Computed values

[mBEEF] Fe₅Si (101) surface (P4/mmm), 10.6 Å film: N(E) within ~0.2 eV of EF = 0.607 states/eV per atom, spin polarization ratio near the Fermi energy = -46.23 %, largest on-site spin moment = 2.957 Bohr magnetons
[MACE-MPA-0+D3(BJ) (machine-learned potential)] Ag₄CdHgSi₂Se₂Te₆ (Cm): aggregate shear-wave velocity VS = 1.290 km/s, Debye characteristic temperature from elastic data = 140.5 K
[LDA] MgGa2GeO6 (C2/c), (110) surface, 12.9 Å film: electron affinity χ = 5.4 eV
[HSE06] Na₂LiIrCl₆ (R3): calculated largest eigenvalue gap in the neighborhood of the Fermi level = 3.869 eV, calculated HOMO-LUMO energy gap ΔEHL = 3.869 eV
[r2SCAN] cubic Laves phase TiCr₂, Ir-for-Cr substitution, 1 in 16: a-axis length = 6.835 Å, doped-site bond distance d_avg, averaged over the 6 nearest neighbours = 2.495 Å, relative change in mean atomic volume = 1.164 %
[HSE06] In₂AlGaNAs₃ (Aem2) (remark: doubtful: it includes the strain energy of another functional's geometry): mixing energy relative to In₂Al₂NAs₃ and In₂Ga₂NAs₃ in the Pmm2 structure = 0.864 meV/atom
[HSE06] La2CoMnO6 (R-3), (11-20) surface, 10.9 Å film: electron affinity χ = 4.4 eV
[MACE-MPA-0 (machine-learned potential)] Mg₄Pt₂Ga₃ (C2/m): bulk elastic modulus = 71 GPa
[r2SCAN] Sc2MoAl3 (R-3m), neutral Sc vacancy, 24-atom cell: N(E) within ~0.4 eV of EF = 0.665 states/eV per atom
[GAM] Tl2MnBr6 (Fm-3m) (remark: doubtful: it includes the strain energy of another functional's geometry): E_form = -0.7 eV/atom
[vdW-DF] Pt₅PdSe₁₂ (C2/m), Br-for-Se substitution (site 4 of 4), 1 in 24 (remark: doubtful: it includes the strain energy of another functional's geometry): ΔE_sub = -0.1 eV
[r2SCAN] BaSi₇P₁₀ (P1): a-axis length = 6.211 Å, lattice parameter b = 8.148 Å, unit cell dimension c = 8.196 Å; vs expt.: a = 6.154, b = 8.042, c = 8.14 Å (single crystal, single-crystal X-ray diffraction, on the paper's own axes)
[PET-OMat-S (machine-learned potential)] Ag₂InGaTe₄ (I4̄2m): single-crystal elastic constant C44 = 20.09 GPa, νH = 0.331, speed of sound (longitudinal, polycrystalline) = 3.159 km/s, aggregate shear-wave velocity VS = 1.586 km/s, Debye characteristic temperature from elastic data = 164.5 K
[PET-MAD-S 1.6 (machine-learned potential)] Ca₅GaGe₂ (I4/mcm), In-for-Ga substitution, 1 in 4: ΔE_sub = -0.4 eV
[r2SCAN] Ta₆AlGe (Pm3̄), Si-for-Al substitution, 1 in 4: N(E) within ~0.4 eV of EF = 0.960 states/eV per atom
[r²SCAN+D3(BJ)] NaCaClBr₂ (100) surface (Cmcm), 8.2 Å film: calculated minimum direct energy gap = 4.268 eV
[PBEsol] In3Ga3As2Sb4 (Cm), Si substituting for Ga (site 2 of 3), 16.7% Si: calculated HOMO-LUMO energy gap ΔEHL = 0.000 eV
[r²SCAN+SOC] HfZrNb2Si2 (I4mm), (100) surface, 5.7 Å film: work function φ = 3.9 eV
[r²SCAN+D4+SOC] CaLa3Te4 (Cmmm): N(E) within ~0.4 eV of EF = 0.602 states/eV per atom
[HSE06] SrYLuF₈ (C2): mean atomic volume = 13 A^3/atom
[r2SCAN] TaMo₃S₄Se₄, Te-for-S substitution (site 2 of 4) in a sheet, 1 in 12 (remark: doubtful): work function φ = 5.5 eV
[HSE06] orthorhombic IrSi (110) surface, 7.0 Å film: calculated VBM–CBM gap = 0.0 eV
[PBEsol] FeCo₆Ga₃ (010) surface (P2₁/m), 8.0 Å film: work function φ = 4.9 eV
[PBEsol] MgPd₅Te (P4/mmm), neutral Te vacancy, 28-atom cell, from the pure elements: energy of formation = 3.7 eV